DFT results

When Hf4CuP (#124) is calculated with DFT-r2SCAN, the lattice constant a is 6.433 Å and the lattice constant c is 5.237 Å.
We ran HSE06+D3 on W2MoS4Te2 (Cm) and found that its lattice constant a is 16.82 Å, its lattice constant b is 3.256 Å, its lattice constant c is 6.857 Å, its density is 7.766 g/cm³, its mean distance to the nearest neighbour is 2.455 Å and its β of the conventional cell is 105.4 °.
When Cr2AgS4 (#12) is calculated with DFT-PBEsol, the lattice constant a is 13.46 Å, the lattice constant b is 3.424 Å, the lattice constant c is 5.824 Å, the density is 4.649 g/cm³, the mean distance to the nearest neighbour is 2.362 Å and the β of the conventional cell is 115.2 °.
We ran DFT-r2SCAN on an Y dopant on a Sc site (Y_Sc) in Sc4C3 (#220) (1 of 32 replaced) and found that its lattice constant a is 7.229 Å, its mean distance from the doped site to its 3 nearest neighbours is 2.383 Å and its change in volume per atom is 1.085 %.
We ran DFT-r2SCAN on Pd4Ag5Sn3 (P3m1) and found that its lattice constant a is 3.107 Å and its lattice constant c is 26.43 Å.
We ran DFT-r2SCAN on Cu3AsS4 (P-43m) and found that its lattice constant a is 5.259 Å.
We ran DFT-r2SCAN on SrBiAs (#63) and found that its lattice constant a is 4.528 Å, its lattice constant b is 18.49 Å and its lattice constant c is 4.411 Å.
We ran DFT-r2SCAN on a S dopant on a Te site (S_Te) (next to 4 Ba and 2 La) in BaLaTe2 (#123) (1 of 16 replaced) and found that its lattice constant a is 4.742 Å, its lattice constant c is 6.711 Å, its mean distance from the doped site to its 6 nearest neighbours is 3.203 Å and its change in volume per atom is -1.516 %.
We ran DFT-r2SCAN on a Sb dopant on a Ni site (Sb_Ni) in L12 Ni3Ge (dopant: Sb, 4.17%) and found that its lattice constant a is 3.575 Å, its mean distance from the doped site to its 12 nearest neighbours is 2.611 Å and its change in volume per atom is 3.613 %.
When Al substituting for Ni in CoNi2Sn4 (R-3m) (12.5% Al) is calculated with DFT-r2SCAN, the lattice constant a is 4.116 Å, the lattice constant c is 26.53 Å, the mean distance from the doped site to its 8 nearest neighbours is 2.772 Å and the change in volume per atom is 2.176 %.
When a Sc dopant on an Y site (Sc_Y) in YAG (YAG) (#230) (1 of 12 replaced) is calculated with DFT-HSE06, the lattice constant a is 11.97 Å, the mean distance from the doped site to its 8 nearest neighbours is 2.303 Å and the change in volume per atom is -0.644 %.
We ran DFT-r2SCAN on Zr substituting for Ti in B19 TiPt (Pmma) (6.25% Zr) and found that its lattice constant a is 4.627 Å, its lattice constant b is 2.771 Å, its lattice constant c is 4.877 Å, its mean distance from the doped site to its 12 nearest neighbours is 2.873 Å and its change in volume per atom is 1.165 %.
We ran DFT-r2SCAN on BiGaTeO6 (#149) and found that its lattice constant a is 5.163 Å and its lattice constant c is 5.009 Å. In the lab, it shows a = 5.107, c = 4.932 Å (single crystal).
We ran DFT-r2SCAN on SrPdGa2 (#166) and found that its lattice constant a is 4.328 Å, its lattice constant c is 16.71 Å, its density is 6.129 g/cm³, its mean distance to the nearest neighbour is 2.757 Å and its shortest distance between two atoms is 2.570 Å.
When MgPt6Bi (#123) is calculated with DFT-r2SCAN, the lattice constant a is 4.010 Å and the lattice constant c is 8.123 Å.
We ran DFT-r2SCAN on a Sn dopant on a vanadium site (Sn_V) in CoVO4 (#12) (1 of 6 replaced) and found that its lattice constant a is 11.68 Å, its lattice constant b is 3.699 Å, its lattice constant c is 6.342 Å, its mean distance from the doped site to its 2 nearest neighbours is 1.944 Å and its change in volume per atom is 3.114 %.
When Hf5ZrN6 (#155) is calculated with DFT-r2SCAN, the lattice constant a is 5.457 Å and the lattice constant c is 16.31 Å.
When W substituting for V in B2 VRu (Pm-3m) (1 in 16) is calculated with DFT-r2SCAN, the lattice constant a is 2.996 Å, the mean distance from the doped site to its 8 nearest neighbours is 2.730 Å and the change in volume per atom is 1.018 %.
When S substituting for Te in skippenite (Bi2Se2Te) (R-3m) (1 in 7) is calculated with r2SCAN+D3(BJ), the lattice constant a is 4.216 Å, the lattice constant c is 29.83 Å, the mean distance from the doped site to its 6 nearest neighbours is 3.088 Å and the change in volume per atom is -1.361 %.
When Ti2RhPtCu2Al2 (#115) is calculated with DFT-r2SCAN, the lattice constant a is 4.294 Å and the lattice constant c is 6.095 Å.
We ran DFT-r2SCAN on a Pb dopant on an In site (Pb_In) (site 5 of 6) in In8P5As3 (#8) (1 of 16 replaced) and found that its lattice constant a is 12.02 Å, its lattice constant b is 8.499 Å, its lattice constant c is 10.41 Å, its mean distance from the doped site to its 4 nearest neighbours is 2.757 Å and its change in volume per atom is 1.520 %.
When BaLaSb (#139) is calculated with DFT-r2SCAN, the lattice constant a is 5.001 Å, the lattice constant c is 18.55 Å, the density is 5.698 g/cm³, the mean distance to the nearest neighbour is 3.495 Å and the mean distance from Sb to its 9 nearest neighbours is 3.555 Å.
We ran DFT-r2SCAN on CsAuTeSe2 (#15) and found that its lattice constant a is 6.871 Å, its lattice constant b is 13.52 Å and its lattice constant c is 7.928 Å.
When a N dopant on a C site (N_C) in V3AlC2 (#194) (1 of 16 replaced) is calculated with DFT-r2SCAN, the lattice constant a is 2.898 Å, the lattice constant c is 17.89 Å, the mean distance from the doped site to its 6 nearest neighbours is 2.034 Å and the change in volume per atom is -0.208 %.
When Sb substituting for Nb in Ba3Nb2O7 (I4/mmm) (1 in 4) is calculated with DFT-r2SCAN, the lattice constant a is 4.178 Å, the lattice constant c is 21.93 Å, the mean distance from the doped site to its 6 nearest neighbours is 2.281 Å and the change in volume per atom is 5.525 %.
We ran DFT-r2SCAN on Sc2Zr3N4 (#164) and found that its lattice constant a is 3.228 Å and its lattice constant c is 13.10 Å.
When Co2Pt2Rh3 (#8) is calculated with DFT-PBEsol, the lattice constant a is 4.627 Å, the lattice constant b is 2.669 Å, the lattice constant c is 15.11 Å, the density is 14.61 g/cm³, the mean distance to the nearest neighbour is 2.588 Å and the mean distance from Rh to its 12 nearest neighbours is 2.662 Å.
We ran DFT-HSE06 on Cd2ZnO3 (#44) and found that its lattice constant a is 3.438 Å, its lattice constant b is 10.43 Å and its lattice constant c is 4.922 Å.
We ran DFT-r2SCAN on a Pt dopant on a Si site (Pt_Si) in ringwoodite (magnesium orthosilicate) (1 of 8 replaced) and found that its lattice constant a is 8.131 Å, its mean distance from the doped site to its 4 nearest neighbours is 1.972 Å and its change in volume per atom is 2.612 %.
When Fe substituting for Cu in chalcopyrite CuAlS2 (I-42d) (1 in 8) is calculated with DFT-r2SCAN, the lattice constant a is 5.300 Å, the lattice constant c is 10.47 Å, the mean distance from the doped site to its 4 nearest neighbours is 2.322 Å and the change in volume per atom is 0.319 %.
We ran DFT-PBEsol on PdAgZn2 (#123) and found that its lattice constant a is 2.881 Å, its lattice constant c is 6.985 Å, its density is 9.882 g/cm³, its mean distance to the nearest neighbour is 2.652 Å and its shortest distance between two atoms is 2.619 Å.
When Cl substituting for O (site 1 of 3) in Ba2CuSi2O7 (P-421m) (1 in 28) is calculated with DFT-r2SCAN, the lattice constant a is 8.409 Å, the lattice constant c is 5.354 Å, the mean distance from the doped site to its 2 nearest neighbours is 2.264 Å and the change in volume per atom is 3.234 %.